Simulation summary

LaAlGe in I41md, +3.6% biaxial strain in the (001) plane
functional: DFT-PBEsol
remark: doubtful
phonon-limited in-plane resistivity ρ$_{ab}$ at 300 K: 43.94 μΩ cm
c-axis ρ$_e$-ph at 300 K: 76.65 μΩ cm
total EPC strength λ: 0.154
electronic mean free path at T = 300 K: 12.49 nm
expt.: unstrained LaAlGe (body-centred tetragonal, LaPtSi type, I41md): resistivity 68 μΩ cm (single crystal, 300 K)

NbTa3 in P4/mmm
functional: DFT-r2SCAN
D(E) averaged from about 0.2 eV below to about 0.2 eV above E$_F$: 1.350 states/eV per atom
avg. Fermi velocity v$_F$: 5.282 10⁵ m/s
G$_{VRH}$: 58.28 GPa
Young's modulus E in the Hill approximation: 159.0 GPa
C11: 276.7 GPa
C12: 150.4 GPa

rock-salt CaSe in Fm-3m
functional: DFT (LDA)
bulk elastic modulus: 57 GPa
expt.: bulk modulus 52 GPa (298 K, isothermal)

wurtzite ZnS
functional: AM05
remark: without LO-TO splitting
top zone-centre optical mode: 334 cm⁻¹
expt.: ZnS (F-43m): highest zone-centre phonon 278 cm⁻¹ (at 16 K, by Raman scattering)

Ni2 Si2 Y1 in I4/mmm, no. 139
functional: MACE-MPA-0 (machine-learned potential)
formation energy: -0.86 eV per atom

Mo1 N1 Ti1 in I4$_1$md, no. 109
functional: DFT-r2SCAN
C33: 261.7 GPa
C44: 98.37 GPa
Drude plasma energy ħω_p averaged over directions: 3.243 eV
intraband plasma energy for polarisation parallel to the basal plane: 3.537 eV
Drude plasma frequency for light polarized along c: 2.556 eV
bulk resistivity × MFP, directional mean: 13.39 10⁻¹⁶ Ω m²

cubic diamond (C), +1.6% axial strain in the [001] direction
functional: PBE+D4
directional harmonic mean hole mass ⟨1/m$_h$*⟩⁻¹: 0.341 mₑ
energy relative to the unstrained structure: 4.688 meV atom⁻¹
σ$_{uniaxial}$ (tensile > 0): 16.55 GPa
expt.: unstrained C (diamond, Fd-3m): hole mass 0.75 m_e (Hall effective mass)

ordered Hf$_{0.5}$Zr$_{0.5}$N in P$\bar{6}$m2, no. 187
functional: PBE+SOC
D(E) averaged from about 0.2 eV below to about 0.2 eV above E$_F$: 0.263 states/eV per atom
avg. Fermi velocity v$_F$: 4.883 10⁵ m/s

β-cristobalite SiO2 in I-42d
functional: revPBE
ΔE relative to the rutile structure: -125.9 meV atom⁻¹

rock-salt SrSe in Fm-3m
functional: DFT-HSE06
calculated minimum direct band gap: 3.678 eV
expt.: smallest direct gap 4.47 eV (NaCl structure, 2 K, at X)

B2 MgAu in Pm$\bar{3}$m, no. 221, -2.4% axial strain in the [001] direction
functional: DFT-r2SCAN
volume per atom: 17.5 Å3/atom
expt.: unstrained MgAu (Pm-3m): volume 17.48 Å³/atom (diffraction)

C1 Mo1 W1 in R3m, no. 160
functional: DFT-r2SCAN
formation energy: -0.05 eV per atom

LuAsO4 in I41/amd
functional: PET-OMAD-S (machine-learned potential)
bulk elastic modulus: 118 GPa

Ga1 N2 Y1 in P$\bar{4}$m2, no. 115, +1.5% biaxial strain parallel to (110)
functional: DFT-PBEsol
a-axis length: 3.447 Å
unit cell dimension c: 4.905 Å
density: 5.323 g/cm^3
average distance from each atom to its closest neighbor: 2.070 Å
shortest Ga nearest-neighbour distance: 2.021 Å
maximum distance from Ga to its first-shell neighbors: 2.021 Å

alpha-LiAlO$_2$ in R$\bar{3}$m, no. 166, pressurized to 1.5 GPa
functional: PET-MAD-S 1.6 (machine-learned potential)
average κ$_L$ at 300 K: 27.04 W/m·K
κ$_{ph}$(300 K) perpendicular to the c axis: 34.58 W/m·K
lattice thermal conductivity κ$_L$ along c at 300 K: 11.96 W/m·K
Tr(κ$_L$)/3 at 300 K with zero isotopic mass variance: 28.42 W/m·K
expt.: LiAlO2 (P41212) at ambient pressure: thermal conductivity 13.5 W/(m K) (300 K, experimental value quoted from Ortiz et al.)

wurtzite AlN in P63mc
functional: PET-OMAD-S (machine-learned potential)
remark: without LO-TO splitting
top zone-centre optical mode: 712 cm⁻¹
expt.: AlN (F-43m): highest zone-centre phonon 646 cm⁻¹ (film, infrared spectroscopic ellipsometry)